DFT results

r²SCAN predicts that BaZn2 in Imma has a formation energy of -0.2 eV/atom. r2SCAN+rVV10 gives Na5AgSb2 in R-3m a formation energy of -0.5 eV/atom. GGA-PBE gives Na3NiMn2O6 in C2 a formation energy of -1.5 eV/atom. GGA-PBE predicts that LiMgSn in P-6m2 has a formation energy of -0.2 eV/atom. r²SCAN predicts that Na2Co2Al2O7 in P-31m has a formation energy of -2.2 eV/atom. GGA-PBE predicts that CsNpO4 in P21/c has a formation energy of -2.5 eV/atom. r²SCAN predicts that La2MgMnNi8 in I-42d has a formation energy of -0.2 eV/atom. GGA-PBE gives BeSnO3 in R-3c a formation energy of -2.0 eV/atom. r²SCAN gives BaSn4 in I-4m2 a formation energy of -0.1 eV/atom. r²SCAN gives Mn4Cu2CdP4 in Pmm2 a formation energy of -0.3 eV/atom. r2SCAN+U+rVV10 predicts that hexagonal germanium dioxide has a formation energy of -1.8 eV/atom. In experiments on it, the formation enthalpy is -550 kJ/mol (298 K, thermochemical tables). r²SCAN gives CsMnFe2F9 in Cmmm a formation energy of -2.8 eV/atom. r2SCAN+rVV10 gives K2LiCrI6 in P-3m1 a formation energy of -1.2 eV/atom. r²SCAN gives BaV2N4 in I-4 a formation energy of -1.1 eV/atom. GGA-PBE predicts that EuTl3 in Pm-3m has a formation energy of -0.3 eV/atom. GGA-PBE predicts that ArCrI3 in P63/mmc has a formation energy of -0.3 eV/atom.